DFT results

Q: What does PBEsol give for ordered Mg₀.₂₅Hg₀.₂₅Zn₀.₅Se (#156)?
A: The directionally averaged hole effective mass (harmonic mean) is 0.178 m0, the Hill shear modulus is 18.66 GPa, the modulus of elasticity (Hill average) is 50.31 GPa, the elastic stiffness coefficient c11 is 80.19 GPa and the elastic stiffness coefficient c12 is 42.49 GPa.

Task: estimate the rigid-ion Morse (force field) result for strontium orthogermanate (#11).
Answer: mean atomic volume 17 Å³/atom

Task: estimate the GAM result for CdSnAsSb (Cm).
Answer: electronic density of states near the Fermi level (within about 0.4 eV) 0.136 states/eV per atom

Task: estimate the PET-OMAD-S (machine-learned potential) result for CdHg4SSe4 (Imm2).
Answer: Hill shear modulus 13.61 GPa, modulus of elasticity (Hill average) 37.53 GPa, Poisson's ratio νH in the Hill approximation 0.379, vL (polycrystal) 3.050 km s⁻¹, polycrystalline shear wave velocity 1.347 km s⁻¹ and θD from elastic constants 149.2 K

Task: estimate the AM05 result for ordered Hf₀.₅Ti₀.₅Al₃ (#123).
Answer: mean atomic volume 16 Å³/atom

Q: What does r²SCAN+SOC give for Mo₄Cu₃Pt (#35) (in the Mo₄Ir₃Pt lattice)?
A: The theoretical band gap is 0.0 eV.

Task: estimate the LDA result for Ta3Cr (Pm-3n).
Answer: electronic density of states near the Fermi level (within about 0.2 eV) 1.261 states/eV per atom, spin polarization P close to the Fermi level -11.14 % and maximum spin magnetic moment on a single atom 0.613 Bohr magnetons

Q: What does r2SCAN give for YNi₂In (#166)?
A: The ρλ figure of merit for basal-plane transport is 8.211 10⁻¹⁶ Ω m² and the out-of-plane (c-axis) ρλ product is 17.90 10⁻¹⁶ Ω m².

Task: estimate the PET-OMAD-S (machine-learned potential) result for Tl2SBr3Cl3 (Fmm2).
Answer: mean atomic volume 26 Å³/atom

Task: estimate the r2SCAN result for ordered Rb₀.₅K₀.₅Br (#166).
Answer: mean atomic volume 39 Å³/atom

Task: estimate the r2SCAN result for Nb₂CrMn (#225) (uniaxial [001] strain of -1%).
Answer: minimum optical phonon frequency ω_min at the Γ point (imaginary modes negative) 234.9 cm⁻¹

Task: estimate the SevenNet-0 (machine-learned potential) result for Al5N2As3 (R3m).
Answer: ΔEf -0.5 eV atom⁻¹

Q: What does HSE06 give for AuCu3 (Pmm2) (on the lattice of AuAg3)?
A: The electronic density of states near the Fermi level (within about 0.2 eV) is 0.239 states/eV per atom and the mean carrier speed at the Fermi energy is 11.81 10⁵ m/s.

Q: What does LDA give for Zr3O (R-3c)?
A: The mean atomic volume is 17 Å³/atom.
When it is measured, the volume is 17.83 Å³/atom (diffraction).

Task: estimate the r2SCAN result for PtGaSi (#129).
Answer: out-of-plane (c-axis) ρλ product 13.84 10⁻¹⁶ Ω m²

Q: What does r2SCAN give for Cs₂KRhH₆ (#225)?
A: The mean atomic volume is 17 Å³/atom.

Task: estimate the SG4 result for BC8 silicon (uniaxial [001] strain of +3%) (remark: doubtful: differences from other cells or methods may come from unequal k-meshes, smearings or other settings).
Answer: minimum optical phonon frequency ω_min at the Γ point (imaginary modes negative) 140.9 cm⁻¹

Q: What does HSE06 give for ordered WS₀.₅TeSe₀.₅ (#8)?
A: The theoretical band gap is 0.9 eV.

Task: estimate the OFR2 result for hexagonal hafnium diboride.
Answer: mean atomic volume 10 Å³/atom
As measured, it has a volume of 9.90 Å³/atom (diffraction).

Task: estimate the PBEsol result for CaMgSe2 (P4/mmm).
Answer: minimum optical phonon frequency ω_min at the Γ point (imaginary modes negative) 72.27 cm⁻¹, direction-averaged optical dielectric constant 6.619 and direction-averaged n(0) 2.573

Q: What does PBEsol give for Mo3Pt (P2/m)?
A: The electronic density of states near the Fermi level (within about 0.2 eV) is 0.853 states/eV per atom and the mean carrier speed at the Fermi energy is 3.896 10⁵ m/s.

Q: What does G0W0+BSE give for C₂HgN₂S₂ (#14)?
A: The binding energy E_bind of the lowest momentum-direct exciton is 1.247 eV, the energy of the lowest optically active exciton is 4.168 eV and the n at 589 nm including e–h interaction is 1.963.

Q: What does MACE-MPA-0 (machine-learned potential) give for TaPt (Pmma) (-1% uniaxial strain along [001])?
A: The E_strained − E_unstrained is 1.637 meV atom⁻¹ and the uniaxial tensile stress (negative in compression) is -3.215 GPa.

Task: estimate the r2SCAN result for ordered In₀.₈Ga₀.₂P₀.₄Sb₀.₆ (#160) (+0.8% isotropic strain within the (0001) plane).
Answer: minimum optical phonon frequency ω_min at the Γ point (imaginary modes negative) 28.41 cm⁻¹